Q: What does BLYP give for CNb (#194)?
A: The volume is 13.7 Å³ per atom.
When CNb (Fm-3m) is measured, the volume is 11.16 Å³/atom (diffraction).

Q: What does PET-OMat-S (machine-learned potential) give for Co$_{3}$Fe$_{4}$Ni (#139) (-1.2% isotropic strain within the (100) plane)?
A: The volume is 11.3 Å³ per atom.

Q: What does DFT (r2SCAN) give for ordered Ge$_{0.5}$Si$_{0.5}$O$_{2}$ (#150) (P321-type order, 25% pairs of dissimilar atoms)?
A: The volume is 16.7 Å³ per atom.

Q: What does PBE+U give for GeO$_{4}$Ti (#65)?
A: The volume is 10.5 Å³ per atom.